First-principles data

At the LDA level, TlCl (001) (Fm3̄m) (film thickness 19.0 Å) shows an ionization energy of 5.8 eV.

At the LDA level, Fe₂O₃ (R3̄c) (remark: doubtful: the run may have ended in a false, metastable or unconverged electronic or spin state) shows a theoretical band gap of 0.0 eV. As measured, it has a band gap of 2.0 eV (hematite (corundum type), literature experiment).

According to HSE06, the (11-20) surface of MgHg2Zn2Te5 (R3m) (6.7 Å film) has a theoretical band gap of 2.1 eV.

According to r²SCAN, S substituting for Br (site 1 of 2) in Ag2SnGeBr6 (R3) (1 in 18) has a lattice constant a of 7.277 Å, a lattice constant c of 20.35 Å, a mean distance from the doped site to its 4 nearest neighbours of 2.499 Å and a change in volume per atom of -5.090 %.